Calculated properties

Task: estimate the HSE06@PBE result for trigonal lanthanum lutetium oxide (LaLuO3) [P3m1, trigonal] (uniaxial strain ∥ [11-20]: -0.75%).
Answer: computed energy band gap 6.0 eV
Measurements on LaLuO3 (Pnma) find an optical gap of 5.6 eV (at an unstated temperature, on a single crystal).

Task: estimate the DFT-LDA result for monoclinic NbSn2S6 [C2/m, monoclinic] (uniaxial strain ∥ [001]: +3%).
Answer: near-Fermi-level density of states (DOS, window half-width ≈ 0.2 eV) 0.216 states/eV per atom

Task: estimate the EAM (force field) result for cubic TiNi4Ag [F-43m, cubic] (under 10 GPa).
Answer: atomic volume 12 Å³/atom

Task: estimate the DFT (PBEsol) result for FePd2Ni [P2/m] (at 8 GPa).
Answer: lattice parameter a 4.451 Å, unit-cell parameter b 2.643 Å, c-axis length 4.562 Å, D_calc 10.79 g cm⁻³, ⟨d_NN⟩ 2.578 Å and distance from palladium to the closest atom in its first coordination shell 2.578 Å